DFT results

Crystal & Space group & System & experimental value & Method & Calculated band gap [eV] \\
\hline
Pt2Co4AlGa5 & I4/mmm & - & - & HSE06 & 0.0 \\
Rh2Mg & Fd-3m & - & - & OFR2 & 0.0 \\
NiAgHf2 & Amm2 & - & - & HSE06 & 0.0 \\
Nb5Ta & C2/m & - & - & PBEsol+DMFT & 0.0 \\
TaBa2RbO5 & Immm & - & - & r2SCAN & 3.8 \\
HgAg2SbTe4 & I-42m & - & - & LDA & 0.0 \\
MgCsCl3 & Pm-3m & on the lattice of CsCdCl3 & unstrained MgCsCl3 (P63/mmc): band gap 8.5 eV & r2SCAN & 4.4 \\
RhPtNiAl3 & P3m1 & - & - & HISS & 0.0 \\
Pd2AuNi5 & Cmmm & - & - & HISS & 0.0 \\
In2CdZn3P2N8 & P1 & - & - & vdW-DF-cx & 1.2 \\
Cd2BeS3 & Cmc21 & - & - & r2SCAN & 2.5 \\
Sc2SiTe & R-3m & -1% biaxial strain in the (10-10) plane & - & HSE06 & 0.0 \\
MgAg2Sn & P4/mmm & - & - & HISS & 0.0 \\
GaAl2PAs2 & Imm2 & - & - & LDA & 1.3 \\
antifluorite Li2O & - & +4.5% uniaxial strain along [001], other dimensions held & unstrained Li2O (Fm-3m): band gap 8.0 eV & DSH & 8.7 \\
Zr2TeSe & Imma & - & - & HSE06 & 0.0 \\
Lu3LaN2Se2F2 & Cm & -0.5% biaxial strain in the (010) plane & - & HSE06 & 2.5 \\
GaAlAsSb & Cc & - & - & LDA & 1.0 \\
CuCoLaCa & Amm2 & - & - & r2SCAN & 0.0 \\
WZ InP & - & +1% uniaxial strain along [1-100] & InP (P63mc): band gap 1.42 eV (nanostructure, 300 K, photoluminescence) & PBEsol & 0.6 \\
Pd3In & Pm-3m & +1% uniaxial strain along [001] & - & r2SCAN & 0.0 \\
LuBa2O3Br & P4/nmm & - & - & r²SCAN+D3(BJ) & 3.6 \\
LaPdAuZn & R3m & on the lattice of LaPdCuZn & - & HSE06 & 0.0 \\
In2Al2P3Sb & Cm & on the lattice of In2Al2As3Sb & - & r2SCAN & 0.8 \\